Calculated properties

* monoclinic ordered PtS0.5Se1.5 in P2_1/m, ε_[001] = -0.5%, uniaxial: GFN1-xTB (tight binding) (remark: doubtful: it relaxed to a cell whose proportions differ from the given one's by over 8%) calculated energy band gap 0.00 eV
* cubic ordered Rb0.5Li0.5TaO3 in Fm-3m: HSE06@PBE calculated energy band gap 3.99 eV
* Al3GaO6 in R3: HSE06@PBE calculated energy band gap 6.68 eV; vs observed: Al3GaO6 (alloy, R-3c): band gap = 7.88 eV (film, XPS energy-loss onset)
* tetragonal SnF2 in P4_12_12, biaxially strained by +2% in the (110) plane, cell otherwise fixed: PBEsol0 calculated energy band gap 4.88 eV
* rhombohedral InS in R3m: LDA calculated energy band gap 0.49 eV; vs observed: InS (Pnnm): band gap = 1.9 eV (single crystal, 300 K, optical measurements)
* β-TeO3: HSE06@PBE calculated energy band gap 2.39 eV; vs observed: band gap = 3.25 eV (VF3-type rhombohedral (phase I, beta-TeO3), powder)
* trigonal InAl2N3 in P3m1: HSE06@PBE calculated energy band gap 2.31 eV
* cubic HgFeAl4Se8 in F-43m, (001) plane strained biaxially by +0.75%: PBEsol calculated energy band gap 0.00 eV
* monoclinic MnPSe3 in C2/m, in the unit cell of MnPS3: rev-vdW-DF2 calculated energy band gap 0.00 eV; vs observed: unstrained MnPSe3 (R-3): band gap = 2.5 eV
* α-Ga2O3 in R-3c, +0.75% uniaxial strain along [1-100]: r²SCAN+rVV10 calculated energy band gap 3.35 eV; vs observed: unstrained Ga2O3 (α, corundum, R-3c): band gap = 5.1 eV
* trigonal LiBSe2 in P3m1, (0001) plane strained biaxially by +1.5%: AM05 calculated energy band gap 0.00 eV
* cubic WCu in Pm-3m: LDA+SOC calculated energy band gap 0.00 eV
* cubic HgAl2S4 in Fd-3m: PBE0@PBE calculated energy band gap 2.96 eV
* orthorhombic ordered In0.75Ga0.25P in Amm2, (001) plane strained biaxially by -1.5%: GLLB-SC calculated energy band gap 1.38 eV; vs observed: In0.75Ga0.25P (P63mc): band gap = 1.6 eV (nanostructure, 10 K, photoluminescence assigned to band-to-band emission)
* KH in Fm-3m: PBE0@PBE calculated energy band gap 5.23 eV
* GaAlN2 in P3m1, P3m1 order with 50% unlike pairs: HSE06@PBE calculated energy band gap 4.22 eV
* monoclinic Cd3SeTe2 in Cm, ordering with Cm symmetry, 44% of pairs unlike: PBE0 calculated energy band gap 1.84 eV
* beta-BiI in C2/m: HSE06 calculated energy band gap 1.03 eV; vs observed: band gap = 0.14 eV (ARPES on cleaved)
* cubic SrTiO3 in Pm-3m, (111) plane strained biaxially by -4.5%: GW (G0W0@PBEsol) calculated energy band gap 3.29 eV; vs observed: unstrained SrTiO3 (Pm-3m): band gap = 3.2 eV (powder, photoelectrochemical photocurrent spectrum)
* trigonal ordered GaTe0.25Se0.625S0.125 in P3m1, ε_[11-20] = -1.5%, uniaxial: LDA calculated energy band gap 0.16 eV
* zinc-blende ZnS in F-43m: GW (G0W0@PBEsol) calculated energy band gap 3.07 eV; vs observed: band gap = 3.6 eV (sphalerite)
* γ-Ge3N4 in Fd-3m: PBE0@PBE calculated energy band gap 3.83 eV
* orthorhombic Pb2InVO6 in Pmm2, biaxially strained by +2% in the (001) plane, cell otherwise fixed: rev-vdW-DF2 calculated energy band gap 1.28 eV
* trigonal ordered SnS1.6Se0.4 in P-3m1: PBEsol calculated energy band gap 0.71 eV; vs observed: SnS1.6Se0.4 (alloy, P-3m1): optical gap = 1.9 eV (300 K, piezoreflectance)